{"formula": "cubic tin(IV) oxide", "sg": "Fd-3m, cubic", "xc": "DFT-PBE", "volume per atom [A^3/atom]": 30, "observed": "SnO2 (P42/mnm): volume = 11.91 Å³/atom (diffraction)"}
{"formula": "tetragonal ordered Ga₀.₇₅Al₀.₂₅As", "sg": "P-4m2, tetragonal", "case": "(001) in-plane biaxial strain of +2%, no out-of-plane cell relaxation", "xc": "GFN1-xTB (tight binding)", "min. optical phonon freq. at Γ (imag. as negative) [cm^-1]": 56.36}
{"formula": "CsCl-type caesium iodide", "xc": "DFT-PBE", "remark": "without LO-TO splitting", "highest optical phonon frequency at Γ [cm^-1]": 47, "observed": "highest zone-centre phonon = 63.7 cm⁻¹ (give or take 1.7)"}
{"formula": "monoclinic zinc metasilicate", "sg": "C2/m, monoclinic", "case": "biaxially strained by -2.4% in the (010) plane", "xc": "rigid-ion Morse (force field)", "remark": "doubtful: it relaxed to a cell whose proportions differ from the given one's by over 8%", "strain energy per atom [meV/atom]": 7.135, "average in-plane stress (σxx + σyy)/2 (tensile > 0) [GPa]": -4.206}
{"formula": "Hf3S5Te", "case": "sheet, +3% biaxial strain in its plane", "xc": "DFT (r2SCAN)", "remark": "doubtful", "electron affinity [eV]": 4.8}
{"formula": "monoclinic CdGeI₄", "sg": "Pm, monoclinic", "xc": "PBE+D3(BJ)", "volume per atom [A^3/atom]": 35}
{"formula": "LiGeNO", "sg": "Pca21", "case": "on the lattice of LiSiNO", "xc": "DFT-PBEsol", "mean nearest-neighbor separation [Å]": 1.775, "average nearest-neighbor distance at the 4-coordinate Ge site [Å]": 1.809}
{"formula": "monoclinic Ga₅InP₆", "sg": "Cm, monoclinic", "case": "+3.6% [100]/[001] shear strain", "xc": "HSE06@PBE", "theoretical minimum vertical band gap [eV]": 1.798}
{"formula": "Pb2HfTiO6", "sg": "R3m", "xc": "DFT-PBEsol", "theoretical minimum vertical band gap [eV]": 2.736}
{"formula": "hexagonal GaRu₃", "sg": "P6₃/mmc, hexagonal", "xc": "LAK", "total magnetic moment per atom [μB per atom]": 0.7}
{"formula": "trigonal GaIn₃Te₂Se₂", "sg": "P3m1, trigonal", "case": "biaxially strained by -2.4% in the (0001) plane", "xc": "PBE+D3", "theoretical electronic band gap [eV]": 0.2}
{"formula": "AlInGa2O6", "sg": "P-3m1", "xc": "vdW-DF", "harmonic average of the effective mass of holes over crystal directions [m0]": 1.902}
{"formula": "CuBiS2", "sg": "P3m1", "case": "at 6 GPa", "xc": "DFT-PBEsol", "lattice constant a [Å]": 3.661, "lattice parameter c [Å]": 7.129, "mass per unit volume [g cm⁻³]": 6.755, "mean nearest-neighbor separation [Å]": 2.316, "shortest Bi nearest-neighbour distance [Å]": 2.722, "distance from bismuth to the furthest atom in its first coordination sphere [Å]": 2.729, "observed": "CuBiS2 (emplectite, Pnma) at ambient pressure: density = 6.38 g/cm³ (298 K)"}
{"formula": "orthorhombic boron nitride", "sg": "Fmm2, orthorhombic", "case": "(010) in-plane biaxial strain of +2.4%, no out-of-plane cell relaxation", "xc": "GFN1-xTB (tight binding)", "theoretical minimum vertical band gap [eV]": 3.677, "observed": "BN (hexagonal (layered), P63/mmc): smallest direct gap = 6.42 eV (film, 300 K, photocurrent excitation spectroscopy)"}
{"formula": "tetragonal InTiN₂", "sg": "P4/mmm, tetragonal", "xc": "DFT-PBEsol", "bulk elastic modulus [GPa]": 216}
{"formula": "cubic Ga₂NiLi", "sg": "Fm-3m, cubic", "xc": "SevenNet-0 (machine-learned potential)", "ΔHf [eV atom⁻¹]": -0.4}